Crystal  Space group  Method  Remark  Result  measured
palmierite-type Ba3V2O8  -  HSE06+D3  -  cell length a 5.720 Å; cell parameter along the c axis 21.093 Å  a = 5.762, c = 21.29 Å (Sr3(PO4)2 type, single crystal, X-ray diffraction)
cubic BAs  F-43m  vdW-DF2  -  cell length a 4.905 Å  a = 4.777 Å
spessartine (Mn3Al2Si3O12)  -  HSEsol  -  cell length a 11.528 Å  a = 11.621 Å (garnet, 298 K, X-ray diffraction)
Ba2GdInSe5  Cmc2_1  r²SCANh  -  cell length a 4.300 Å; lattice parameter b 19.050 Å; cell parameter along the c axis 13.433 Å  a = 4.269, b = 18.79, c = 13.269 Å (153 K, diffraction, on the paper's own axes)
B2 ScRh  Pm-3m  revPBE+D3  -  cell length a 3.169 Å  a = 3.206 Å (CsCl type)
langasite-type Ca3Ga3TaSi2O14  -  rVV10  -  cell length a 8.192 Å; cell parameter along the c axis 5.030 Å  a = 8.108, c = 4.985 Å (293 K, diffraction)
rutile OsO2  -  optB88-vdW  -  cell length a 4.499 Å; cell parameter along the c axis 3.220 Å  a = 4.5, c = 3.184 Å
Rb(H2SeO3)(HSeO3)  P2_12_12_1  BEEF-vdW  -  cell length a 6.130 Å; lattice parameter b 6.660 Å; cell parameter along the c axis 18.434 Å  a = 5.899, b = 6.243, c = 17.909 Å (diffraction, on the paper's own axes)
orthorhombic CuGeO3  Pmma  BLYP  it relaxed far from the starting structure  cell length a 10.131 Å; lattice parameter b 3.012 Å; cell parameter along the c axis 6.238 Å  a = 4.81, b = 8.47, c = 2.941 Å (orthorhombic uniform (undistorted) phase, 300 K, Pbmm setting, diffraction, on the paper's own axes)
Ba2CuTeO6  C2/m  DFT (PBE)  it relaxed far from the starting structure  cell length a 10.751 Å; lattice parameter b 5.717 Å; cell parameter along the c axis 10.233 Å; ∠(a, c) 105.67 °  -
δ-AuSn  P6_3/mmc  HSE06 hybrid DFT  -  cell length a 4.385 Å; cell parameter along the c axis 5.551 Å  a = 4.328 Å (NiAs type)
ε-Cu3Sn  Cmcm  BLYP  -  cell length a 5.661 Å; lattice parameter b 52.509 Å; cell parameter along the c axis 4.302 Å  a = 5.52, b = 47.79, c = 4.333 Å (293 K, diffraction, on the paper's own axes)